{"compound": "titanium dioxide", "space_group": "No. 141", "system": "anatase structure", "method": "RPBE", "lattice constant a [Å]": 3.823, "lattice constant c [Å]": 9.799}
{"compound": "beryllium-doped HfO2 in the polar Pca2_1 phase, Be on 3.12% of cation sites with compensating V_O on 1.56% of O sites", "system": "(111) film, -2% biaxial strain, one Hf31BeO63 SQS", "method": "PBEsol", "remark": "not checked against measurements", "lattice constant a [Å]": 5.188, "lattice constant b [Å]": 4.994, "lattice constant c [Å]": 4.989}
{"compound": "ZnO with 8.33% cation-site Al doping compensated by 4.17% cation-site vacancies in the layered-hexagonal (h-BN-type) phase, layers held planar", "system": "fully relaxed Zn42Al4O48 supercell, one special quasi-random structure", "method": "r2SCAN+rVV10", "lattice constant a [Å]": 3.399, "lattice constant c [Å]": 4.397}
{"compound": "zinc blende AlN with As on 4.17% of the anion sites", "system": "stress-free, Al48N46As2 cell", "method": "LDA", "remark": "not checked against measurements", "lattice constant a [Å]": 4.392}
{"compound": "perovskite BaTiO3 with 4 K for Ba and 4 Nb for Ti per 8 formula units", "system": "disorder modeled by one SQS, zero external stress, Cc space group, a ≤ b ≤ c in pseudocubic notation", "method": "PBEsol", "remark": "not checked against measurements", "lattice constant a [Å]": 3.990, "lattice constant b [Å]": 4.007, "lattice constant c [Å]": 4.007, "volume per formula unit [Å³]": 64.05, "mean bond angle at the anions that join octahedra [degrees]": 174.8, "largest deviation of a cell angle from 90° [degrees]": 0.1}
{"compound": "aluminum antimonide", "space_group": "No. 216", "method": "PBEsol", "lattice constant a [Å]": 6.158, "measured": "a = 6.136 Å (zincblende, 298 K)"}
{"compound": "(Zn, Ti) co-doped layered hexagonal AlN with 16.7% Zn and 16.7% Ti on the cation sites, layers held flat", "system": "pinned to the wurtzite polymorph's (0001) surface mesh, biaxial in-plane strain of +3%, cation disorder from a single Al32Zn8Ti8N48 SQS", "method": "r2SCAN", "remark": "not checked against measurements", "lattice constant a [Å]": 3.263, "lattice constant c [Å]": 4.368}
{"compound": "perovskite-type BaTiO3 in which 1 Ba are replaced by Bi and 1 Ba by K, per 8 formula units", "system": "lowest-energy config. found, stress = 0, SG P4mm, pseudocubic a ≤ b ≤ c", "method": "LDA", "remark": "not checked against measurements; functionals give different space groups", "lattice constant a [Å]": 3.907, "lattice constant b [Å]": 3.907, "lattice constant c [Å]": 4.004, "volume per formula unit [Å³]": 61.12, "mean bond angle at the anions that join octahedra [degrees]": 171.5}
{"compound": "polar orthorhombic (space group No. 29) Hf0.5Zr0.5O2 with Sr on 3.12% of cation sites, compensating V_O on 1.56% and uncompensated V_O on 1.56% of O sites", "system": "fully relaxed Zr16Hf15SrO62 supercell, one special quasi-random structure", "method": "LDA", "remark": "not checked against measurements", "lattice constant a [Å]": 5.186, "lattice constant b [Å]": 5.009, "lattice constant c [Å]": 5.041}
{"compound": "(Zn, Hf) co-doped layered hexagonal AlN with 16.7% Zn and 16.7% Hf on the cation sites, layers held flat", "system": "pinned to the wurtzite polymorph's (0001) surface mesh, biaxial in-plane strain of -2%, cation disorder from a single Al32Zn8Hf8N48 SQS", "method": "r2SCAN", "remark": "not checked against measurements", "lattice constant a [Å]": 3.154, "lattice constant c [Å]": 4.804}
{"compound": "rock-salt MgO with 2 B for Mg and 2 N for O in 16 formula units", "system": "lowest arrangement found, stress-free, space group Cc, pseudocubic axes a ≤ b ≤ c", "method": "r2SCAN+rVV10", "remark": "not checked against measurements; the rock-salt cell is probably only metastable", "lattice constant a [Å]": 4.193, "lattice constant b [Å]": 4.215, "lattice constant c [Å]": 4.217, "volume per formula unit [Å³]": 18.63, "largest deviation of a cell angle from 90° [degrees]": 0.7}
{"compound": "Ni2AuSn4", "space_group": "R-3m", "method": "RPBE", "lattice constant a [Å]": 4.3368, "lattice constant c [Å]": 27.2108, "measured": "a = 4.226 Å (diffraction)"}
{"compound": "perovskite-phase SrHfO3 with 2 sodium substituted for strontium and 1 oxygen vacancy for every 8 formula units", "system": "most stable of the arrangements considered, mechanically free, symmetry Pm, pseudocubic a, b, c from shortest to longest", "method": "r2SCAN+rVV10", "remark": "not checked against measurements", "lattice constant a [Å]": 4.043, "lattice constant b [Å]": 4.060, "lattice constant c [Å]": 4.084, "volume per formula unit [Å³]": 67.03, "mean bond angle at the anions that join octahedra [degrees]": 157.0, "largest deviation of a cell angle from 90° [degrees]": 0.4}
{"compound": "(Mg, Si) co-doped layered hexagonal AlN with 8.33% Mg and 8.33% Si on the cation sites, layers held flat", "system": "pinned to the wurtzite polymorph's (0001) surface mesh, biaxial in-plane strain of +2%, cation disorder from a single Al40Mg4Si4N48 SQS", "method": "r2SCAN", "remark": "not checked against measurements", "lattice constant a [Å]": 3.175, "lattice constant c [Å]": 4.307}
{"compound": "layered hexagonal (held flat) AlN with Ca on 8.33% of the cation sites and Hf on 8.33% of the cation sites", "system": "clamped to the wurtzite phase's (0001) plane at +1% biaxial strain, one quasi-random Al40Ca4Hf4N48 cell", "method": "LDA", "remark": "not checked against measurements", "lattice constant a [Å]": 3.217, "lattice constant c [Å]": 4.426}
{"compound": "La/H co-substituted polar orthorhombic ZrO2, La at 3.12% of the cation sublattice and H at 1.56% of the anion sublattice", "system": "fully relaxed Zr31LaO63H supercell, one special quasi-random structure", "method": "r2SCAN+rVV10", "remark": "not checked against measurements", "lattice constant a [Å]": 5.282, "lattice constant b [Å]": 5.078, "lattice constant c [Å]": 5.101}
{"compound": "sphalerite-type AlN with Ca and Sn occupying 12.5% and 12.5% of the cation sublattice, respectively", "system": "fully relaxed Al36Ca6Sn6N48 supercell, one special quasi-random structure", "method": "r2SCAN+rVV10", "remark": "not checked against measurements", "lattice constant a [Å]": 4.538}
{"compound": "(Sr, Sn) co-doped layered hexagonal GaN with 12.5% Sr and 12.5% Sn on the cation sites, layers held flat", "system": "fully relaxed Ga36Sr6Sn6N48 supercell, one special quasi-random structure", "method": "r2SCAN+rVV10", "remark": "not checked against measurements", "lattice constant a [Å]": 3.465, "lattice constant c [Å]": 4.808}
{"compound": "anatase TiO2 with 1 W for Ti and 2 N for O in 16 formula units", "system": "lowest arrangement found, stress-free, space group Pm, the ideal anatase cell's axes a ≤ b", "method": "LDA", "remark": "not checked against measurements", "lattice constant a [Å]": 3.734, "lattice constant b [Å]": 3.784, "lattice constant c [Å]": 9.451, "volume per formula unit [Å³]": 33.38, "largest deviation of a cell angle from 90° [degrees]": 0.4}
{"compound": "gallium-doped ZrO2 in the polar Pca2_1 phase, Ga on 12.5% of cation sites with compensating V_O on 3.12% of O sites", "system": "(111) film, 0% biaxial strain, one Zr28Ga4O62 SQS", "method": "r2SCAN+rVV10", "remark": "not checked against measurements; the polar phase is strongly distorted", "lattice constant a [Å]": 5.262, "lattice constant b [Å]": 5.027, "lattice constant c [Å]": 5.096}
{"compound": "(Li, Hf) co-doped layered hexagonal GaN with 12.5% Li and 25% Hf on the cation sites, layers held flat", "system": "fully relaxed Ga30Hf12Li6N48 supercell, one special quasi-random structure", "method": "r2SCAN+rVV10", "remark": "not checked against measurements", "lattice constant a [Å]": 3.445, "lattice constant c [Å]": 4.576}
{"compound": "layered hexagonal (held flat) AlN with Si on 6.25% of the cation sites and compensating vacancies on 2.08% of the cation sites", "system": "clamped to the wurtzite phase's (0001) plane at +2% biaxial strain, one quasi-random Al44Si3N48 cell", "method": "PBEsol", "remark": "not checked against measurements", "lattice constant a [Å]": 3.166, "lattice constant c [Å]": 4.309}
{"compound": "perovskite SrZrO3 with 1 Al_Zr and 1 Nb_Zr substitutions in 8 formula units", "system": "lowest-energy config. found, stress = 0, SG P-1, pseudocubic a ≤ b ≤ c", "method": "PBEsol", "remark": "not checked against measurements", "lattice constant a [Å]": 4.037, "lattice constant b [Å]": 4.039, "lattice constant c [Å]": 4.047, "volume per formula unit [Å³]": 65.99, "mean bond angle at the anions that join octahedra [degrees]": 160.3, "largest deviation of a cell angle from 90° [degrees]": 0.1}
{"compound": "zinc blende GaN with Be on 25% of the cation sites and Sn on 25% of the cation sites", "system": "stress-free, one quasi-random Ga24Be12Sn12N48 cell", "method": "r2SCAN", "remark": "not checked against measurements", "lattice constant a [Å]": 4.487}
{"compound": "(Ca, Ti) co-doped layered hexagonal AlN with 16.7% Ca and 16.7% Ti on the cation sites, layers held flat", "system": "pinned to the wurtzite polymorph's (0001) surface mesh, biaxial in-plane strain of -2%, cation disorder from a single Al32Ca8Ti8N48 SQS", "method": "PBEsol", "remark": "not checked against measurements", "lattice constant a [Å]": 3.190, "lattice constant c [Å]": 4.602}
{"compound": "Pca2₁ ZrO2 with Zn on 6.25% and W on 6.25% of the cation sites", "system": "fully relaxed Zr28Zn2W2O64 supercell, one special quasi-random structure", "method": "PBEsol", "remark": "not checked against measurements", "lattice constant a [Å]": 5.250, "lattice constant b [Å]": 5.029, "lattice constant c [Å]": 5.059}
{"compound": "Li-doped zincblende Zn0.67Mg0.33O (4.17% cation substitution) with charge-compensating vacancies on 2.08% of the O sites", "system": "fully relaxed Zn30Mg16Li2O47 supercell, one special quasi-random structure", "method": "LDA", "remark": "not checked against measurements", "lattice constant a [Å]": 4.501}
{"compound": "sphalerite-type AlN with Li and Hf occupying 12.5% and 25% of the cation sublattice, respectively", "system": "fully relaxed Al30Hf12Li6N48 supercell, one special quasi-random structure", "method": "r2SCAN", "remark": "not checked against measurements", "lattice constant a [Å]": 4.543}
{"compound": "sphalerite-type ZnO with Na and Al occupying 25% and 25% of the cation sublattice, respectively", "system": "fully relaxed Zn24Na12Al12O48 supercell, one special quasi-random structure", "method": "r2SCAN", "remark": "not checked against measurements", "lattice constant a [Å]": 4.587}
{"compound": "La–Sc co-doped polar o-phase ZrO2 (Pca2_1) with La on 3.12% and Sc on 3.12% of cation sites, compensated by vacancies on 1.56% of O sites", "system": "fully relaxed Zr30LaScO63 supercell, one special quasi-random structure", "method": "r2SCAN+rVV10", "remark": "not checked against measurements", "lattice constant a [Å]": 5.278, "lattice constant b [Å]": 5.067, "lattice constant c [Å]": 5.105}
{"compound": "(Mg, Si) co-doped layered hexagonal Al0.75Sc0.25N with 2.08% Mg and 2.08% Si on the cation sites, layers held flat", "system": "fully relaxed Al34Sc12SiMgN48 supercell, one special quasi-random structure", "method": "PBEsol", "remark": "not checked against measurements", "lattice constant a [Å]": 3.404, "lattice constant c [Å]": 4.235}
{"compound": "TiO2 (rutile)", "system": "(101) epi layer, fully strained to SnO2, sp. gr. P1, a, b, c directions of the ideal rutile cell", "method": "r2SCAN+rVV10", "remark": "not checked against measurements", "lattice constant a [Å]": 4.749, "lattice constant b [Å]": 4.747, "lattice constant c [Å]": 2.930, "volume per formula unit [Å³]": 32.97, "largest deviation of a cell angle from 90° [degrees]": 3.4}